| Compound | Symmetry | Case | Method | Result | experimental value |
|---|---|---|---|---|---|
| TiNb11 | Cmmm | -1% uniaxial deformation along [100] | HSE | calculated VBM–CBM gap 0.00 eV | - |
| Ti4RuAu | P4/mmm | +3.6% uniaxial deformation along [001], cell otherwise fixed | GGA-PBEsol | DOS within ~0.2 eV of E_F 0.604 states/eV per atom; uniaxial stress σ (positive in tension) 6.684 GPa | - |
| Cs2KCrBrCl5 | I4mm | - | PBEsol+DMFT | largest persistent d-electron local moment in the paramagnet 3.063 μB; largest instantaneous d-electron local moment 3.222 μB | - |
| CsCl-type SnTe | - | P = 4 GPa | GGA-PBEsol | average volume per atom 25.9 A^3/atom | SnTe (Fm-3m) at ambient pressure: volume 31.55 Å³/atom (diffraction) |
| ReFeCoGe | F-43m | - | r²SCAN+rVV10 | E_f 0.20 eV atom⁻¹ | - |
| Li2Ga2Se3Te | C2 | at the lattice parameters of Li2Ga2S3Te | SevenNet-0 (machine-learned potential) | bulk modulus B_0 53 GPa | - |
| Al4N3P | R3m | - | MS0 | E_f -1.08 eV atom⁻¹ | - |
| In4NAs3 | P3m1 | +3% uniaxial deformation along [0001], cell otherwise fixed | HSE | calculated VBM–CBM gap 0.00 eV | - |
| NiTa2Se6 | C2/m | - | rVV10 | E_f -0.59 eV atom⁻¹ | - |
| SiO2 | P2_12_12_1 | (010)-plane biaxial strain: +1% | GGA-PBEsol | m_e* 0.55 mₑ | SiO2 (amorphous): electron mass 0.5 m_e (film, tunnelling effective mass, thermally grown thin oxide, Fowler-Nordheim tunnelling) |
| Zn3In2Se6 | R3 | +2.25% uniaxial deformation along [11-20], cell otherwise fixed | GGA-PBEsol | m_e* 0.10 mₑ | - |
| HfFeCo4 | F-43m | - | GGA-PBEsol | magnetic moment per atom 1.25 μ_B/atom | - |
| H3Se2 | P1 | P = 3 GPa | HSE06+D3 | calculated lowest direct band-gap energy E_dir 3.561 eV; hole effective mass (harmonic mean over directions) 0.895 mₑ | - |
| SnO | Pca21 | +3% uniaxial strain along [100] | HSE06+BSE | median optical excitation energy 3.896 eV | - |
| InAg2Sb | P4/mmm | - | AM05 | DOS within ~0.2 eV of E_F 0.460 states/eV per atom; Fermi-surface average of v_F 8.775 10⁵ m/s | - |
| Cu2SO3 | P21/c | +1.6% biaxial strain in the (010) plane | r²SCAN | maximum first-shell bond length around sulfur 1.537 Å; ε_⊥ (normal to the (010) plane) -1.659 % | - |